Calculated properties

At the DFT-LDA level, Sn2Pb2CGe3 (Pmm2, no. 25) shows a volume of 24.8 Å³/atom. In the lab, InSb (P63mc) shows a = 4.571, c = 7.522 Å (nanostructure, X-ray diffraction). In the lab, InSb (cubic -43m, F-43m) shows a density of 5770 kg/m³. According to r2SCAN meta-GGA, wurtzite InSb has a lattice constant a of 4.623 Å, a lattice constant c of 7.609 Å, a density of 5.579 g/cm³, a mean distance to the nearest neighbour of 2.836 Å, a shortest distance from Sb to its first shell of neighbours of 2.836 Å and a longest distance from Sb to its first shell of neighbours of 2.846 Å. According to r2SCAN meta-GGA, Cd5S3SeTe (R3m, no. 160) (remark: without LO-TO splitting) has a highest zone-center phonon frequency of 288 cm-1. Experimentally, unstrained SiC (3-layer polytype, F-43m) has a highest zone-centre phonon of 795 cm⁻¹ (Raman). At the r2SCAN meta-GGA level, SiC (Imm2, no. 44) (-1.6% biaxial strain in the (100) plane) (remark: without LO-TO splitting) shows a highest zone-center phonon frequency of 931 cm-1.